Computed values

compound	symmetry	system	method	remark	result	observed
AlGa2InAs4	P-42m	-	PBEsol	-	minimum optical phonon frequency ω_min at the Γ point (imaginary modes negative) 57.74 cm^-1	-
Cs2Zn2SnTe4	C2/m	-	MS0	-	reciprocal of the direction-averaged inverse hole effective mass 0.790 m0	-
Cu4NiCo5La2	Cmmm	-	PET-OMat-S (machine-learned potential)	-	formation enthalpy -0.08 eV per atom	-
TaW3	Pm-3n	-	r²SCAN	-	formation enthalpy 0.13 eV per atom	-
TaV4	R-3m	-	PBEsol	-	cell volume per atom 13.9 Å³ per atom	-
ZnAgAu2	P4/mmm	-	rMS-RPBEl	-	formation enthalpy -0.17 eV per atom	-
VGeAs	I4mm	at the lattice parameters of NbGeAs	TM	-	electronic density of states near the Fermi level (within about 0.2 eV) 0.645 states/eV per atom; average v_F 3.254 10⁵ m/s	-
α-PbO2-type SnO2	Pbcn	+2.4% biaxial strain in the (001) plane, other dimensions held	r²SCAN	-	theoretical E_g (direct) 1.581 eV	SnO2 (Pbcn): band gap = 3.74 eV (film, optical transmission)
Ge2C	Imm2	-	LAK	-	theoretical E_g (direct) 0.181 eV	-
NbZrHfTe6	P3m1	+1.6% biaxial strain parallel to (0001)	LDA	-	theoretical bandgap 0.00 eV	-
AlCd3B8	P6/mmm	-	PBEsol	-	cell volume per atom 10.3 Å³ per atom	-
Hf2PbSrS5O	Imm2	-	HSE06	-	theoretical bandgap 1.54 eV	-
GaTa4C2P	P-6m2	-	MACE-MPA-0 (machine-learned potential)	without LO-TO splitting	ω_max(Γ) 531 cm^-1	-
Pt8Ni2ZnHg	I4/mmm	-	SevenNet-0 (machine-learned potential)	-	incompressibility 168 GPa	-
Mo2VNb	Fm-3m	-	vdW-DF-C09	-	electronic density of states near the Fermi level (within about 0.2 eV) 0.664 states/eV per atom; average v_F 6.851 10⁵ m/s	-
SrNaP	P-62m	at the lattice parameters of NaBaP	HSE06@PBE	-	theoretical E_g (direct) 1.724 eV	-
Sr2Ca2IBr7	Cm	-	HSE06+D3	-	cell volume per atom 37.4 Å³ per atom	-
HgCd5Se3Te3	P3m1	-	PET-MAD-S 1.6+D3(BJ) (machine-learned potential)	-	incompressibility 43 GPa	-
AlScO3	Pm-3m	-	evGW@r²SCAN	-	theoretical E_g (direct) 5.076 eV	-
TaVW2	Imm2	-	MACE-MPA-0 (machine-learned potential)	-	cell volume per atom 16.0 Å³ per atom	-
Cd2ZnRh6Ba3	C2/m	-	PBEsol	doubtful: it relaxed to a cell whose proportions differ from the given one's by over 8%	cell volume per atom 24.2 Å³ per atom	-
Sb2Se2Te	R3m	-	LDA	-	theoretical bandgap 0.42 eV	-
Al3In2IrSc3	P-62m	-	PBEsol	-	elastic tensor component C33 168.8 GPa; elastic tensor component C44 77.09 GPa; Hill-averaged Poisson ratio 0.243; isotropic aggregate V_P 5.287 km/s; polycrystalline transverse sound velocity 3.079 km/s; Θ_D (elastic) 380.5 K	-
BiCa2Br	R-3m	uniaxial strain ∥ [0001]: +2%, transverse dimensions constant	MN15	-	theoretical bandgap 1.77 eV	-
SnMgN2	I-42d	+1% axial strain in the [100] direction	DSH	-	theoretical bandgap 2.43 eV	unstrained SnMgN2 (alloy, Fm-3m): band gap = 2.3 eV
LaHfRh2	P4/mmm	-	r²SCAN+SOC	doubtful: it includes the strain energy of another functional's geometry	formation enthalpy -0.81 eV per atom	-
beta-cristobalite SiO2	I-42d	+2% uniaxial strain along [110], other dimensions held	PET-MAD-S 1.6+D3(BJ) (machine-learned potential)	-	total energy per atom referenced to zero strain 1.483 meV per atom; axial stress under uniaxial loading (tensile positive) 1.286 GPa	-
PbNi3	Pm-3m	-	r²SCAN+SOC	-	electronic density of states near the Fermi level (within about 0.2 eV) 0.697 states/eV per atom	-
ScZr3O	Pm-3m	-	LAK	-	theoretical bandgap 0.00 eV	-
CaCrMnP2	I-4m2	-	r²SCAN	doubtful: it relaxed to a cell whose proportions differ from the given one's by over 8%	cell volume per atom 16.6 Å³ per atom	-
Al2In2N3P	P3m1	-	r²SCAN+SOC	-	electronic density of states near the Fermi level (within about 0.2 eV) 0.133 states/eV per atom	-
In6P5Sb	C222	-	HISS	-	theoretical E_g (direct) 1.272 eV	In6P5Sb (alloy, F-43m): band gap = 1.03 eV (film, 10 K, fit to optical absorption spectrum)